- TiCoAl5 [P4/mmm]: GGA-PBEsol elastic modulus C33 239.4 GPa, elastic modulus C44 74.95 GPa, Poisson's ratio (Voigt–Reuss–Hill average) 0.229, polycrystalline longitudinal elastic wave velocity vl 7.701 km/s, S-wave velocity of the polycrystalline material 4.566 km/s, θD from the mean sound velocity 610.6 K
- MgZn₂Hg₂Te₅ [Imm2, orthorhombic]: r2SCAN+rVV10 (remark: doubtful: it includes the strain energy of another functional's geometry) formation energy per atom -0.46 eV/atom
- LiGaSe2 [P-4m2]: PET-MAD-S 1.6+D3(BJ) (machine-learned potential) mean atomic volume 22.6 Å³ per atom [expt.: LiGaSe2 (Pna21): volume = 22.98 Å³/atom (diffraction)]
- TiPb [Cmcm, orthorhombic]: HISS electronic DOS in a window of about ±0.2 eV centered on the Fermi energy 0.306 states/eV per atom, Fermi-surface average of vF 3.649 10⁵ m/s
- V₄SiTe₈ [F4̄3m, cubic]: r²SCAN (remark: doubtful) lowest zone-centre optic mode frequency (negative when imaginary) -404.2 cm⁻¹
- Ti₂NbPd [Fm3̄m, cubic]: optB86b-vdW electronic DOS in a window of about ±0.2 eV centered on the Fermi energy 1.065 states/eV per atom, Fermi-surface average of vF 2.713 10⁵ m/s
- RbKLi₂Se₂ [P4mm, tetragonal], -1.5% biaxial strain parallel to (110): r²SCAN lowest zone-centre optic mode frequency (negative when imaginary) 77.21 cm⁻¹, average high-frequency dielectric constant 3.752, direction-averaged n(0) 1.937
- Pd₂In₃ [P3̄m1, trigonal], under biaxial strain of -2.4% in the (0001) plane, other dimensions fixed: GGA-PBEsol calculated Eg 0.00 eV